Simulation summary

HgSnF6 (R-3, #148)
functional: SCAN+rVV10
volume per atom: 14.5 Å³/atom

CsMgAuSe2 (Cmme, #67)
functional: AM05
volume per atom: 30.0 Å³/atom

TaMo2Ga (P4/mmm, #123)
functional: WC
volume per atom: 15.8 Å³/atom

Ge4SSeTe2 (R3m, #160), external pressure of 1.5 GPa
functional: MS2
volume per atom: 22.8 Å³/atom

Pt2Fe5Pd (I4/mmm, #139)
functional: DFT-HSE06
remark: doubtful: it relaxed to a cell whose proportions differ from the given one's by over 8%
volume per atom: 14.1 Å³/atom

LuBiO3 (R-3)
functional: optB88-vdW
volume per atom: 15.5 Å³/atom

PbCd2SeTe2 (Cm), +0.75% uniaxial strain along [010]
functional: DFT (LDA)
volume per atom: 34.3 Å³/atom

Zr2Si (I4/mcm, #140)
functional: DFT-HSE06
volume per atom: 19.3 Å³/atom
experimental value: volume 19.29 Å³/atom (diffraction)

CGe5Si2 (Pmm2, #25)
functional: GFN1-xTB (tight binding)
volume per atom: 20.1 Å³/atom

Zr4PdZn (P4/mmm, #123)
functional: DFT-HSE06
volume per atom: 20.2 Å³/atom

Ba2ZnAu (P3m1)
functional: DFT-r2SCAN
volume per atom: 41.2 Å³/atom

Rb2HfIBr5 (I4mm, #107)
functional: PET-OMat-S (machine-learned potential)
volume per atom: 38.7 Å³/atom